crystal  space group  case  method  remark  result  experimental value
Fe  Fm-3m  2.5 GPa  r2SCAN meta-GGA  doubtful  elastic constant C44 276.4 GPa; Poisson's ratio (Hill average) 0.257; longitudinal speed of sound in a polycrystal 7.848 km/s; transverse speed of sound in a polycrystal 4.491 km/s; elastic Debye temperature 693.0 K  Fe (Im-3m) at ambient pressure: longitudinal speed of sound = 5950 m/s (298 K, electrolytic iron), transverse speed of sound = 3.23 km/s (polycrystal, 293 K); Fe (phase not stated) at ambient pressure: Debye temperature = 467 K (calorimetric, approximate high-temperature limit); Fe (α, Im-3m) at ambient pressure: Poisson's ratio = 0.28 (293 K)
SrPdCu2  R-3m  -  r2SCAN meta-GGA  doubtful  density of states within about 0.2 eV of the Fermi level 0.366 states/eV per atom  -
ScPtGa  P6_3/mmc  -  GGA-PBEsol  -  bulk modulus 137 GPa  -
Lu5C  R-3m  on the lattice of Sc5C  r2SCAN meta-GGA  -  calculated band gap 0.00 eV  -
Ni3Co4Ge2  P-3m1  -  GGA-PBEsol  -  transverse speed of sound in a polycrystal 2.251 km/s; elastic Debye temperature 342.0 K  -
La2ScAlO6  R-3  -  PET-OMat-S (machine-learned potential)  without LO-TO splitting  top optical phonon 695 cm⁻¹  -
Nb2AlN  R-3m  -  GGA-PBEsol  -  volume 13.9 Å³ per atom  -
HfSc3Ta4Ga4  I4mm  -4.5% strain applied along the [100] axis  GGA-PBEsol  -  lowest optical phonon at the zone centre (negative if imaginary) 28.40 cm⁻¹  -
TiIr7  Fm-3m  +1% biaxial strain in the (001) plane  GFN1-xTB (tight binding)  -  energy relative to the unstrained cell 3.311 meV/atom; mean in-plane stress, positive in tension 3.414 GPa  -
Ba2Zn2SiGe  P-6m2  -  LAK  -  density of states within about 0.2 eV of the Fermi level 0.177 states/eV per atom  -
SrSnTeO6  P312  -  PET-OMAD-S (machine-learned potential)  -  bulk modulus 90 GPa  -
NaSrTeI  R3m  -  GGA-PBEsol  -  mean electron mass 0.24 electron masses  -
CaSc2Au3  P4/mmm  -  r2SCAN meta-GGA  -  resistivity at 300 K 22.8 μΩ cm  -
ZrPt3S8  P-3m1  -  PET-OMat-S+D3(BJ) (machine-learned potential)  -  shear modulus (Hill average) 24.70 GPa; Young's modulus (Hill average) 62.84 GPa; elastic constant C11 139.1 GPa; elastic constant C12 48.62 GPa; elastic constant C13 29.13 GPa; elastic constant C33 33.91 GPa  -
RbAcS2  P6_3/mmc  -  EV93  -  mean electron mass 0.73 electron masses  -
HfTe3  P21/m  -  rVV10  -  energy of formation -0.55 eV per atom  -
CaPbHf2O6  Imm2  -  GGA-PBEsol  -  energy of formation -3.05 eV per atom  -
TiCd2Sn  P4/mmm  -  r2SCAN meta-GGA  -  density 8.114 g/cm³; mean distance to the nearest neighbour 2.976 Å; lattice constant a 4.209 Å; lattice constant c 4.522 Å; mean distance from the Cd site to its 12 nearest neighbours 3.051 Å  -
Ba9Te2Se  C2/m  -  PET-OMAD-S (machine-learned potential)  -  transverse speed of sound in a polycrystal 1.203 km/s; elastic Debye temperature 105.7 K  -
CsRb2Na3P2  R-3m  at the lattice parameters of CsRb2Na3As2  revTPSS  -  calculated smallest direct gap 0.366 eV  -
HfTaB4  Immm  -  GGA-PBEsol  without LO-TO splitting  top optical phonon 821 cm⁻¹  -
MnFe2Ni  R-3m  -  MACE-MPA-0 (machine-learned potential)  -  energy of formation 0.05 eV per atom  -
Ba3Mg2Zn  P4/mmm  -  PET-OMAD-S (machine-learned potential)  -  shear modulus (Hill average) 11.99 GPa; Young's modulus (Hill average) 29.60 GPa; elastic constant C11 26.76 GPa; elastic constant C12 13.01 GPa; elastic constant C13 13.64 GPa; elastic constant C33 34.35 GPa  -
HfNbCSb  P63mc  -  r²SCAN+rVV10  -  density of states within about 0.2 eV of the Fermi level 0.267 states/eV per atom  -
AgCr2BiBr8  I422  -  GGA-PBEsol  not the ground state; doubtful  hole mass (harmonic mean over directions) 5.939 m_e  -
Ti3Ni2Ga  P4/mmm  -  GGA-PBEsol  -  resistivity times mean free path, ρλ (in the basal plane) 8.085 10⁻¹⁶ Ω m²; resistivity times mean free path, ρλ (along c) 13.85 10⁻¹⁶ Ω m²; Poisson's ratio (Hill average) 0.358; longitudinal speed of sound in a polycrystal 5.664 km/s; transverse speed of sound in a polycrystal 2.665 km/s; elastic Debye temperature 372.0 K  -
orthorhombic BaSi2  -  -2% strain applied along the [010] axis  r2SCAN meta-GGA  -  lattice constant a 9.131 Å; lattice constant b 6.616 Å; lattice constant c 11.64 Å; density 3.655 g/cm³; mean distance to the nearest neighbour 2.724 Å; shortest distance from Ba to its first shell of neighbours 3.387 Å  BaSi2 (Pnma): a = 8.92, b = 6.75, c = 11.57 Å (diffraction, on the paper's own axes); unstrained BaSi2 (orthorhombic BaSi2 type, Pnma): density = 3.68 g/cm³
Lu2RhNi3  R-3m  -  GGA-PBEsol  -  elastic constant C33 244.3 GPa; elastic constant C44 58.80 GPa; Poisson's ratio (Hill average) 0.331; longitudinal speed of sound in a polycrystal 4.467 km/s; transverse speed of sound in a polycrystal 2.247 km/s; elastic Debye temperature 305.8 K  -
HfV4W  F-43m  -  PBEsol+SOC  -  density of states within about 0.2 eV of the Fermi level 1.390 states/eV per atom  -
ZrW2Si2  P4/mbm  -  PET-OMAD-S (machine-learned potential)  -  elastic constant C11 289.7 GPa; elastic constant C12 146.6 GPa; elastic constant C13 134.0 GPa; elastic constant C33 320.3 GPa; elastic constant C44 94.52 GPa  -
HfW2VC4  I4/mmm  -  DFT-LDA  -  calculated band gap 0.00 eV  -
KAsF6  R-3  uniaxial strain ∥ [0001]: +3%, transverse dimensions constant  mTASK  -  calculated smallest direct gap 8.237 eV  -